Calculated properties

PBEsol run on manganese boride Mn5B2 (C2/c) finished: density of states within about 0.4 eV of the Fermi level = 1.090 states/eV per atom, spin polarisation near the Fermi level = 8.20 %, largest spin moment on one atom = 1.040 μB
PBEsol run on Sr2MgSO6 (Fm-3m) finished: static dielectric constant = 14
SevenNet-l3i5 (machine-learned potential) run on Sr3Cu2Fe2O5S2 (I4/mmm) finished: volume = 15 Å³/atom
PBEsol run on beta-USi2 (P6/mmm), +1% biaxial strain in the (10-10) plane (remark: without LO-TO splitting) finished: highest zone-center phonon frequency = 477 cm-1
rVV10 run on tantalum zirconium telluride Ta4ZrTe10 (R3m) finished: density of states within about 0.4 eV of the Fermi level = 0.727 states/eV per atom
HISS run on C24H20O4 (P21/c) finished: calculated band gap = 1.0 eV
PBEsol run on Ba2SnO2S2 (P21/m) finished: hole mass (harmonic mean over directions) = 0.837 m_e
rMS-RPBEl run on RuCuZn2 intermetallic (Fm-3m) finished: density of states within about 0.4 eV of the Fermi level = 0.463 states/eV per atom
SG4 run on Sc5PSe4 (I4/m) finished: volume = 19 Å³/atom
GW (G0W0 from PBEsol) run on SrTaNO2 (Ima2), -4.5% biaxial strain in the (001) plane finished: calculated band gap = 1.8 eV; vs expt.: unstrained SrTaNO2 (perovskite, I4/mcm): optical gap 2.1 eV (powder, from absorption onset wavelength, diffuse reflectance)
PET-OMat-S (machine-learned potential) run on TiTaCo5Pt intermetallic (Pmm2) finished: lowest optical phonon at the zone centre (negative if imaginary) = 113.1 cm⁻¹
r²SCAN run on SrCaMg4Al4N8 (P1), (001) biaxial strain, ε = +0.75% finished: calculated band gap = 2.9 eV
mTASK run on MgMnTeO6 (P312), 8 GPa (remark: not the ground state) finished: largest spin moment on one atom = 3.065 μB
PBEsol run on cadmium bismuth oxide CdBi2O6 (P-31m), 7.5 GPa finished: calculated band gap = 0.0 eV
r2SCAN+D3(BJ) run on C6H14N2 (P21/c), (001)-plane biaxial strain: +2.25%, cell clamped out of plane finished: mean electron effective mass = 1.32 m_e
PET-OMat-S (machine-learned potential) run on Ti2CoAl5 intermetallic (P4/mmm), 1.5 GPa finished: volume = 15 Å³/atom
HSE06+D3 run on C14H24Si2 (C2/m), 2 GPa finished: longest distance from C to its first shell of neighbours = 1.216 Å
BEEF-vdW run on lithium manganese bismuth oxide LiMnBiO (Pmma) finished: volume = 18 Å³/atom
PBEsol run on TaCu2Al intermetallic (P4/mmm) (remark: doubtful) finished: density of states within about 0.2 eV of the Fermi level = 0.480 states/eV per atom
HSE06 run on L12 Pt3Ag, +0.75% uniaxial deformation along [111] (remark: doubtful) finished: density of states within about 0.2 eV of the Fermi level = 0.551 states/eV per atom
LDA run on half-Heusler TiCoAs finished: lowest optical phonon at the zone centre (negative if imaginary) = 265.7 cm⁻¹
RPA@PBEsol run on Pt2NiSn (P4/mmm) (remark: doubtful: it includes the strain energy of another functional's geometry) finished: formation energy = -0.4 eV/atom
LDA run on cadmium telluride CdTe (P-3m1) finished: bulk modulus = 34 GPa; vs expt.: CdTe (4-coordinated): bulk modulus 42 GPa
mBEEF run on TiCo4Ir3 intermetallic (I4/mmm), 9 GPa (remark: doubtful: it relaxed to a cell whose proportions differ from the given one's by over 8%) finished: density of states within about 0.2 eV of the Fermi level = 0.684 states/eV per atom, spin polarisation near the Fermi level = -36.93 %, largest spin moment on one atom = 1.913 μB
MACE-MPA-0 (machine-learned potential) run on Sn3Ge2Si (P3m1) finished: elastic constant C44 = 13.60 GPa, Poisson's ratio (Hill average) = 0.356, Vickers hardness (empirical estimate) = 2.416 GPa, longitudinal speed of sound in a polycrystal = 3.745 km/s, transverse speed of sound in a polycrystal = 1.769 km/s, elastic Debye temperature = 193.7 K
r²SCAN run on CoPt2Cu3 (Pmmm), +1% biaxial strain in the (001) plane finished: density of states within about 0.2 eV of the Fermi level = 0.490 states/eV per atom, spin polarisation near the Fermi level = -34.71 %, largest spin moment on one atom = 2.202 μB, orbital moment of the most magnetic element = 0.055 μB, energy relative to the unstrained cell = 2.476 meV/atom, mean in-plane stress, positive in tension = 3.087 GPa
PBEsol run on Ta3Nb2Rh (P4/mmm), +0.75% biaxial strain in the (001) plane finished: density of states within about 0.2 eV of the Fermi level = 0.817 states/eV per atom, energy relative to the unstrained cell = 1.653 meV/atom, mean in-plane stress, positive in tension = 2.397 GPa
GFN1-xTB (tight binding) run on hafnium titanium nitride HfTi4N5 (I4/mmm) finished: shear modulus (Hill average) = 110.2 GPa, Young's modulus (Hill average) = 283.8 GPa, elastic constant C11 = 389.5 GPa, elastic constant C12 = 150.8 GPa, elastic constant C13 = 139.8 GPa, elastic constant C33 = 368.8 GPa; vs expt.: Ti0.8Hf0.2N (alloy, Fm-3m): Young's modulus 447 GPa (film, Berkovich nanoindentation)
GW (G0W0 from r2SCAN) run on Mg2Cd4Se2S3Te (Cm), shear strain of +5.4% between the [100] and [010] directions finished: calculated smallest direct gap = 2.143 eV
rVV10 run on C4H6N2Te2Ge (Pmmn) (remark: doubtful: it relaxed to a cell whose proportions differ from the given one's by over 8%) finished: calculated band gap = 2.3 eV
SevenNet-l3i5 (machine-learned potential) run on BaRu2Ga5 intermetallic (Immm) (remark: doubtful: it relaxed to a cell whose proportions differ from the given one's by over 8%) finished: volume = 22 Å³/atom
PBEsol run on cadmium mercury beryllium telluride Cd2HgBeTe4 (Cm) finished: formation energy = -0.3 eV/atom